Calculations on the (112̄0) HfNb₂VN₄ surface (P3m1, #156) (5.9 Å thick layer) with hybrid DFT (HSE06) yield a computed band gap E_g of 0.00 eV. With DFT (r2SCAN), we obtain for the (001) MgSc₆Ir₅ surface (Immm, #71) (6.9 Å thick layer) a computed band gap E_g of 0.00 eV. Calculations on Zr₂CoGa (P2₁/m, #11) with r2SCAN+rVV10 yield a computed band gap E_g of 0.00 eV. Calculations on Ti₂V₂C₃ (C2/m, #12) with HSE12s yield a computed band gap E_g of 0.00 eV. Calculations on the (100) silver aluminum disulfide surface (Pna2₁, #33) (6.6 Å thick layer) with DFT (LDA) yield a computed band gap E_g of 2.01 eV. In the lab, bulk AgAlS2 (I-42d) shows a band gap of 3.13 eV (single crystal, room-temperature gap). Calculations on polonium (Pm3̄m, #221) with r2SCAN+SOC yield a computed band gap E_g of 0.00 eV. When it is measured, the band gap is 0 eV (metallic, no gap). With hybrid DFT (HSE06), we obtain for the (112̄0) La₂CuZnSi₂ surface (P6̄m2, #187) (6.2 Å thick layer) a computed band gap E_g of 0.00 eV. Calculations on the (110) Ta₃MnRu₂ surface (P4/mmm, #123) (8.6 Å thick layer) with r2SCAN+rVV10 yield a computed band gap E_g of 0.00 eV. Calculations on the (110) zinc metatitanate surface (P1̄, #2) (11.7 Å thick layer) with hybrid DFT (HSE06) yield a computed band gap E_g of 4.66 eV. In experiments on bulk ZnTiO3 (R-3), the band gap is 3.1 eV. Calculations on the (101) Zr₄CoPd surface (P4/mcc, #124) (8.2 Å thick layer) with HSE12 yield a computed band gap E_g of 0.00 eV. Calculations on BaCoTe₂O₈ (C2/m, #12) with hybrid DFT (HSE06) yield a computed band gap E_g of 2.61 eV. Calculations on Ba2OsH6 (Fm-3m) with GLLB-SC yield a computed band gap E_g of 3.88 eV.